Computed values

hybrid DFT (HSE06) run on CdZn4Se4S (space group Imm2) finished: calculated band gap = 2.36 eV
hybrid DFT (HSE06) run on Bi12MnIn3O28 (space group P1) finished: calculated band gap = 0.98 eV
hybrid DFT (HSE06) run on ZnAlAsS (space group Pmn21) finished: calculated band gap = 2.55 eV
hybrid DFT (HSE06) run on barium chromate (BaCrO4) (space group I41/a) finished: calculated band gap = 4.05 eV; vs measured: BaCrO4 (Pnma): optical gap 2.63 eV (at an unstated temperature)